* SiS2 (space group P42/nmc), sheet, 1 layer: HSE06@PBE electron affinity (EA) 3.46 eV
* AlGaInN$_{3}$ (space group P2$_{1}$, monoclinic): DFT-LDA V/N 12.0 Å³ per atom
* β-Sn3N4 (space group P63/m), (0001) surface, 8.6 Å film: DFT-LDA electron work function 6.03 eV
* SnGeSi4O12 (space group C2): DFT (PBEsol) V/N 13.7 Å³ per atom
* AlAs$_{5}$Ga$_{4}$ (space group R3m, rhombohedral), neutral V$_{\mathrm{Ga}}$ center (site 4 of 4), pure-element reservoirs, 40-atom supercell: DFT (PBEsol) (remark: doubtful) ΔE$_{f}$ 3.18 eV
* S$_{2}$Sb$_{2}$Te (space group C2/m, monoclinic): PET-MAD-S 1.6+D3(BJ) (machine-learned potential) V/N 26.8 Å³ per atom
* CoNiAl2 (space group P4/mmm), Zn substituting for Ni, 1 in 8: DFT (PBE) lattice parameter along the a axis 4.080 Å, unit cell dimension c 2.896 Å, mean dopant-site bond length (CN = 8) 2.563 Å, ΔV$_{atom}$/V$_{atom}$ 1.189 %
* umangite (Cu$_{3}$Se$_{2}$), (100) surface, thickness t = 9.4 Å: r2SCAN meta-GGA DOS within ~0.2 eV of E$_{F}$ 0.677 states/eV per atom
* AlBN$_{2}$, (11-20)-oriented slab, approximately 9 Å thick, {110} in cubic notation, with arsenic replacing the outermost nitrogen: PBE+D3(BJ) theoretical bandgap energy 1.46 eV
* PtS$_{2}$ (space group P-3m1, trigonal), two-dimensional crystal, 3-layer stack: DFT (PBEsol) theoretical bandgap energy 0.47 eV [experiment: PtS2 (1T layered, P-3m1): band gap = 1.03 eV (few layers, film, 3.8 nm, 77 K, STS)]
* Bi$_{2}$OSe$_{2}$, neutral V$_{\mathrm{Se}}$ center (4-fold site) in a sheet, 20-atom simulation cell: PW91 (remark: doubtful) ionization energy 5.00 eV
* Al$_{2}$AsP (space group P-4m2, tetragonal), neutral V$_{\mathrm{As}}$ center, 32-atom simulation cell: DFT (PBEsol) theoretical largest gap near E$_{F}$ 0.289 eV, theoretical ε(lowest unoccupied) − ε(highest occupied) 0.000 eV
* Cl$_{6}$Li$_{2}$Re, neutral V$_{\mathrm{Re}}$ center in a sheet, 36-atom simulation cell: DFT (PBE) electron work function 7.09 eV
* As$_{4}$In$_{5}$P (space group I-4, tetragonal): rev-vdW-DF2 theoretical bandgap energy 0.00 eV
* O$_{2}$SSc$_{2}$ (space group P6$_{3}$/mmc, hexagonal), neutral V$_{\mathrm{O}}$ center, 30-atom simulation cell: B3LYP theoretical ε(lowest unoccupied) − ε(highest occupied) 1.826 eV
* Al$_{3}$As$_{2}$In$_{5}$Sb$_{6}$ (space group Pm, monoclinic): DFT (PBEsol) lattice parameter along the a axis 8.886 Å, lattice constant b 4.431 Å, unit cell dimension c 12.49 Å, mass density 5.184 g/cc, average distance from each atom to its closest neighbor 2.642 Å, lattice angle β of the conventional cell 90.00 degrees
* CdPtSc$_{2}$Zn$_{2}$ (space group Amm2, orthorhombic): DFT (PBE) DOS within ~0.4 eV of E$_{F}$ 0.749 states/eV per atom
* MoSeTe (space group P-3m1): HSE06@PBE theoretical bandgap energy 0.90 eV
* Au$_{4}$In$_{4}$SbSn$_{3}$ (space group Pm, monoclinic): MACE-MPA-0 (machine-learned potential) formation energy -0.18 eV per atom
* zinc blende AlP(110) slab (space group F-43m, cubic), thickness t = 11.6 Å: DFT (PBEsol) ionization energy 5.73 eV
* Cd2SSe (space group P4/mmm), Cl substituting for S, 1 in 8: DFT (PBEsol) (remark: doubtful) substitution energy E$_{sub}$ -0.80 eV
* BrClNa$_{2}$ (space group R-3m, rhombohedral), neutral Cl$_{\mathrm{Br}}$ center, 28-atom simulation cell: DFT-LDA mean radial shift ⟨Δr⟩ of the defect's first neighbours (negative if inward) -0.076 Å, greatest distance moved by any host atom 0.076 Å
* monoclinic O$_{2}$Zr(010) slab (space group P2$_{1}$/c, monoclinic), thickness t = 7.8 Å: DFT-LDA theoretical direct band gap 2.184 eV [experiment: bulk O2Zr (monoclinic, P21/c): smallest direct gap = 5.3 eV (electron energy loss spectroscopy)]
* RhZr$_{2}$ (space group I4/mcm, tetragonal), Pd$_{\mathrm{Rh}}$ center, substituted fraction x = 1/8: DFT (PBEsol) DOS within ~0.4 eV of E$_{F}$ 1.241 states/eV per atom